{"compound": "CaCo2Si2", "space_group": "I4/mmm", "system": "+1.2% isotropic strain within the (001) plane", "method": "r²SCAN", "lowest zone-centre optic mode frequency (negative when imaginary) [cm^-1]": 211.3}
{"compound": "Al2As3In4NSb2", "space_group": "Pm", "method": "HSEsol", "mean atomic volume [Å3/atom]": 25}
{"compound": "delafossite silver aluminium oxide", "space_group": "R-3m", "system": "+0.8% isotropic strain within the (0001) plane", "method": "GGA-PBEsol", "mean atomic volume [Å3/atom]": 11, "experiment": "unstrained AgAlO2 (P63/mmc): volume 11.09 Å³/atom (diffraction)"}
{"compound": "AlO3Si", "space_group": "P-31m", "method": "MS-PBEl", "calculated direct band gap [eV]": 6.026}
{"compound": "Cu4Fe2GeS8Si", "space_group": "Pm", "method": "r²SCAN", "mean atomic volume [Å3/atom]": 18}
{"compound": "CaCd2Cs2S4", "space_group": "C2/m", "method": "HISS+SOC", "calculated direct band gap [eV]": 3.459}
{"compound": "Li2CaSe2", "space_group": "P-3m1", "method": "GGA-PBEsol", "mean atomic volume [Å3/atom]": 21}
{"compound": "Hf6IrMn3Ni2", "space_group": "Immm", "method": "DFT-LDA", "remark": "doubtful: it includes the strain energy of another functional's geometry", "E_form [eV atom⁻¹]": -0.4}
{"compound": "Br3Ca4ClO4", "space_group": "Cm", "method": "r2SCAN+D3(BJ)", "mean atomic volume [Å3/atom]": 21}
{"compound": "Co2Cu3NiSn6", "space_group": "R-3", "method": "MACE-MPA-0 (machine-learned potential)", "bulk elastic modulus [GPa]": 91}
{"compound": "In2AlAs2Sb", "space_group": "I-4m2", "system": "at 4.5 GPa", "method": "GGA-PBEsol", "lowest zone-centre optic mode frequency (negative when imaginary) [cm^-1]": 29.16, "isotropic average of the lattice thermal conductivity tensor at 300 K [W/(m K)]": 5.183, "lattice contribution to the thermal conductivity normal to the c axis at 300 K [W/(m K)]": 6.214, "isotropic average of the lattice thermal conductivity tensor at 300 K in the absence of isotopic disorder [W/(m K)]": 5.190}
{"compound": "InGa2B2Bi5", "space_group": "R3m", "system": "on the lattice of InGa2B2Sb5", "method": "r²SCAN", "mean density of states in a window of roughly ±0.2 eV centred on EF [states/eV per atom]": 0.153}
{"compound": "AsBiSb2Y4", "space_group": "Cmmm", "system": "-3.6% isotropic strain within the (001) plane", "method": "WC", "mean density of states in a window of roughly ±0.2 eV centred on EF [states/eV per atom]": 0.161}
{"compound": "VMnGa", "space_group": "I4mm", "method": "HSE", "E_form [eV atom⁻¹]": 0.3}
{"compound": "Mo3Ti5", "space_group": "Im-3m", "method": "MACE-MPA-0 (machine-learned potential)", "arithmetic mean of the Voigt and Reuss shear moduli [GPa]": 8.19, "Young's modulus (Voigt–Reuss–Hill average) [GPa]": 23.94, "single-crystal elastic constant C11 [GPa]": 120.7, "single-crystal elastic constant C12 [GPa]": 98.07, "single-crystal elastic constant C44 [GPa]": 6.59, "νH": 0.462}
{"compound": "Ba3S6SnSr2", "space_group": "C2", "method": "GGA-PBEsol", "remark": "doubtful", "CBM effective mass [mₑ]": 0.45}